Simulation summary

Within PBEsol+D3(BJ), tetragonal Zn4Te2SeS (No. 111) is found to have a m_e* of 0.11 m₀.

Within r2SCAN+D3(BJ), the (1 0 0) surface plane of tetragonal Al3PAs2 (No. 119) (t_film = 10.0 Å) is found to have a calculated E_g (direct) of 1.459 eV.

Within DFT (PBE), trigonal PdNiIn3 (No. 156) (remark: doubtful: it includes the strain energy of another functional's geometry) is found to have a ΔH_f of -0.2 eV/atom.

The (11-20) surface plane of rhombohedral Pb4SnSe3Te2 (No. 160) (t_film = 8.9 Å) was studied in HSEsol, where its EA equals 3.7 eV.

trigonal CdHgSTe (No. 156) ((0001) biaxial strain ε_∥ = +0.8%, ordered-cell indexing) was studied in HSE06 hybrid DFT, where its calculated HOMO-LUMO energy gap ΔE_HL equals 0.000 eV.

The (0 0 1) surface plane of tetragonal barium peroxide (No. 139) (t_film = 6.8 Å) was studied in DFT (PBEsol), where its calculated electronic band gap equals 2.3 eV.

trigonal Ba2MnSnO6 (No. 164) was studied in AM05+U, where its net magnetization equals 0.3 μB/atom.

The (10-10) surface plane of rhombohedral ordered Sc0.5In0.5N (No. 166) (t_film = 3.8 Å) was studied in DFT-LDA (remark: doubtful: it includes the strain energy of another functional's geometry), where its surface energy σ equals 2.0 J m-2.

In experiments on Li2PNO2 (Cmc21), a = 9.069, b = 5.4, c = 4.686 Å (powder X-ray diffraction, on the paper's own axes). Within r2SCAN meta-GGA, orthorhombic Li2PNO2 (No. 36) is found to have an a of 9.014 Å, a unit-cell parameter b of 5.384 Å and a c of 4.701 Å.

A (11-20)-oriented slab of InGaNAs (film thickness ~7 Å, plane indexed on the ordered lattice, Sb replacing the outermost As atoms) was studied in DFT-LDA, where its ionisation energy equals 4.6 eV.

Within DFT (PBEsol), trigonal TiHfNbC3 (No. 156) is found to have a ΔH_f of -0.9 eV/atom.

A sheet of O1-NiO2 (P-3m1) (2 layers) was studied in rev-vdW-DF2, where its EA equals 7.3 eV.

cubic PdPtCu6 (No. 225) was studied in DFT (PBE), where its mean atomic volume equals 13 Å3/atom.

In experiments on undoped ZnS (sphalerite, F-43m), the band gap is 3.6 eV. A substitutional Ga impurity at the Zn site (site 2 of 3) in 9R-zinc sulfide (8.33% Ga-doped) was studied in DFT (PBE), where its calculated max. energy gap near E_F equals 1.535 eV and its calculated HOMO-LUMO energy gap ΔE_HL equals 0.000 eV.

Sn2SiGe3N8 (Pm) was studied in DFT (PBEsol), where its ε_∞ (isotropic average) equals 5.793 and its zero-frequency electronic refractive index (directional average) equals 2.407.

The (11-20) surface plane of hexagonal SrLa (No. 187) (t_film = 9.6 Å) was studied in optB88-vdW (remark: doubtful: it includes the strain energy of another functional's geometry), where its surface energy σ equals 0.8 J m-2.

A neutral vacant Si site (next to 2 Ge and 2 Si) in monoclinic ordered Si0.5Ge0.5 (No. 8) (36-atom cell, Si-rich growth conditions) was studied in DFT (PBE) (remark: doubtful), where its formation enthalpy equals 2.7 eV.

Within RPBE, the (11-20) surface plane of rhombohedral lithium gallium telluride (LiGaTe2) (No. 160) (t_film = 6.5 Å) is found to have an ionisation energy of 5.2 eV.

Within DFT (PBEsol), Sb substituting for Mo in NbMoN2 (P-6m2) (1 in 9) is found to have a mean density of states in a window of roughly ±0.4 eV centred on E_F of 0.356 states/eV per atom.

Na3As-type rubidium arsenide was studied in DFT-LDA (remark: doubtful), where its mean density of states in a window of roughly ±0.2 eV centred on E_F equals 0.111 states/eV per atom.

Within DFT (PBEsol), a substitutional P impurity at the Se site in a sheet of NbSSe (14.3% P-doped) (remark: doubtful) is found to have an electron work function of 5.9 eV.

Within PBE+D3(BJ), a substitutional O impurity at the N site (site 2 of 2) in beta-germanium nitride (No. 176) (on 1 of 16 sublattice sites) (remark: doubtful: it includes the strain energy of another functional's geometry) is found to have an energy of substitution of -0.5 eV.

Within rev-vdW-DF2, rhombohedral HfZrCN (No. 160) is found to have a mean density of states in a window of roughly ±0.2 eV centred on E_F of 0.235 states/eV per atom and a mean magnitude of the group velocity on the Fermi surface of 8.594 10⁵ m/s.

A neutral vacant H site in tetragonal barium hydride chloride (BaHCl) (No. 129) (24 atoms/cell) was studied in DFT (PBEsol), where its mean radial displacement of the defect's first coordination shell (positive outward) equals 0.028 Å and its maximum change in position of a host atom equals 0.029 Å.

The (11-20) surface of Sn2Pb3Si3 (P3m1) (6.6 Å film) was studied in DFT (PBE), where its electron work function equals 4.2 eV.

Within DFT-LDA, a substitutional Cl impurity at the Te site (6-fold site) in a sheet of GeIn2Te4 (6.25% Cl-doped) is found to have an electron work function of 5.1 eV.

Within DFT (PBEsol), the (11-20) surface plane of hexagonal LuLa (No. 187) (t_film = 8.9 Å) is found to have a mean nearest-neighbour distance of 3.413 Å, a height difference between the highest and lowest nuclei in the film of 7.250 Å and a minimum interatomic distance of 3.370 Å.

Within DFT (PBE), V substituting for Hf in HfGeO4 (C2/c) (1 in 4) (remark: doubtful) is found to have a total magnetic moment per cell of 1 Bohr magnetons.

Within PET-OMAD-S (machine-learned potential), a neutral Y vacancy in YCI (C2/m) (24-atom cell, from the pure elements) (remark: doubtful: it includes the strain energy of another functional's geometry) is found to have a formation enthalpy of 4.5 eV.

Within HSE06@PBE, hexagonal ordered GaSe0.5S0.5 (No. 187) is found to have a calculated max. energy gap near E_F of 1.764 eV and a calculated HOMO-LUMO energy gap ΔE_HL of 1.764 eV.

Within DFT (PBE), a substitutional Sb impurity at the Ge site in trigonal Si2CGe (No. 156) (on 1 of 9 sublattice sites) is found to have a mean density of states in a window of roughly ±0.4 eV centred on E_F of 0.213 states/eV per atom.

Within HSE06@PBE, monoclinic aluminum chloride (AlCl3) (No. 12) is found to have a calculated E_g (direct) of 6.682 eV.